Simulation summary

With DFT-PBEsol, we obtain for Al$_2$Ru (Fm$\bar{3}$m) an E$_f$ of -0.28 eV/atom.

Calculations on RhCo$_2$ (P$\bar{3}$m1) (+2% equibiaxial strain in (0001), other strain components zero) with DFT-PBEsol yield a mean NN distance of 2.483 Å, a shortest Co–neighbor distance in the first coordination shell of 2.437 Å and a longest Co–neighbour distance in the first coordination sphere of 2.621 Å.

Calculations on TiVC$_2$ (Pmmm) with DFT-r2SCAN yield a mean density of states in a window of roughly ±0.2 eV centred on E$_F$ of 0.546 states/eV per atom and an avg. Fermi velocity v$_F$ of 4.079 10⁵ m/s.

When InPO4 (Cmcm) is measured, the volume is 11.75 Å³/atom (diffraction). Calculations on InPO$_4$ (Pnma) with DFT (LDA) yield a mean atomic volume of 12.1 Å³/atom.

Calculations on In4AlN5 (C2/m) (+1% biaxial strain in the (001) plane) with DFT-PBEsol (remark: doubtful) yield a harmonic average of the effective mass of holes over crystal directions of 0.628 m₀.

With WC, we obtain for Co$_2$CuAl (Pmmm) (fixed Ta$_2$CuAl cell) a magnetic moment per atom of 0.70 μB/atom.

Calculations on Ru2B3C (Pmn21) with DFT-PBE yield a mean density of states in a window of roughly ±0.4 eV centred on E$_F$ of 0.465 states/eV per atom.

With PBEsol+SOC, we obtain for HfMoN2 (P-3m1) (remark: doubtful) a mean density of states in a window of roughly ±0.2 eV centred on E$_F$ of 0.262 states/eV per atom.

Calculations on CdZn$_5$O$_6$ (P3m1) (at 16 GPa) with PBE0 yield a calculated band gap of 2.34 eV.

With PET-OMat-S (machine-learned potential), we obtain for TaMoCo$_2$ (Cmmm) a G$_{VRH}$ of 74.57 GPa, a Young's modulus (Voigt–Reuss–Hill average) of 201.7 GPa, a Poisson's ratio from the Hill-averaged bulk and shear moduli of 0.352, a polycrystalline longitudinal elastic wave velocity v$_l$ of 5.189 km/s, a speed of sound (shear waves, polycrystal) of 2.480 km/s and a θ$_D$ from the mean sound velocity of 348.6 K.

With DFT (LDA), we obtain for Fe$_2$Co$_3$Ag$_3$ (P4mm) (fixed Fe$_2$Co$_3$Cu$_3$ cell) a mean density of states in a window of roughly ±0.2 eV centred on E$_F$ of 0.763 states/eV per atom, a spin polarization ratio near the Fermi energy of -41.23 % and a maximum atom-resolved spin moment of 2.525 μ_B.

With MACE-MPA-0 (machine-learned potential), we obtain for Sr$_2$ZrRuO$_6$ (I4/m) (ε_[001] = +2%, uniaxial) a mean atomic volume of 13.6 Å³/atom.

With DFT-PBE, we obtain for γ-TiH (P4$_2$/mmc) a mean density of states in a window of roughly ±0.2 eV centred on E$_F$ of 0.583 states/eV per atom and an avg. Fermi velocity v$_F$ of 2.431 10⁵ m/s.

Calculations on PdCo$_3$ (R$\bar{3}$m) with AM05 yield a magnetic moment per atom of 1.40 μB/atom.

Measurements on W (Im-3m) find a volume of 15.85 Å³/atom (diffraction). Calculations on W with EAM (force field) yield a mean atomic volume of 15.8 Å³/atom.

With DFT-PBEsol, we obtain for In$_2$GaAs$_3$ (I$\bar{4}$m2) (+2.4% (001) biaxial strain) a lowest ω$_{opt}$(Γ) (< 0 if imaginary) of 49.79 cm^-1.

Calculations on HfZr$_4$AlN$_6$ (Pm) with AM05 (remark: doubtful: it includes the strain energy of another functional's geometry) yield an E$_f$ of -1.86 eV/atom.

When CoSO4 (Pnma) is measured, the volume is 11.45 Å³/atom (diffraction). Calculations on CoSO4 (Cmcm) (no spin) with DFT-PBE yield a mean atomic volume of 10.6 Å³/atom.

Calculations on Zn$_2$SeTe (P$\bar{6}$m2) with DFT-PBEsol yield a mean atomic volume of 20.7 Å³/atom.

With WC, we obtain for InGaO$_3$ (C2/m) (remark: doubtful: it includes the strain energy of another functional's geometry) an E$_f$ of -1.68 eV/atom.

In the lab, unstrained SnSe (phase not stated) shows a band gap of 0.9 eV (indirect, bulk). With HSE06@PBE, we obtain for β-SnSe (-0.8% (010) biaxial strain) (remark: doubtful) a calculated band gap of 0.49 eV.

With PBE+U, we obtain for BaSr$_2$V$_6$O$_{18}$ (C222) a magnetic moment per atom of 0.00 μB/atom.

With DFT-PBEsol, we obtain for Sc$_4$HfZrO$_{10}$ (Amm2) (-0.5% (001) biaxial strain) (remark: doubtful: the differences between the cells may be largely numerical noise or rounding) a harmonic average of the effective mass of holes over crystal directions of 1.566 m₀.

With PBE+D3, we obtain for MgCdAs$_2$O$_7$ (C2) a calculated band gap of 2.06 eV.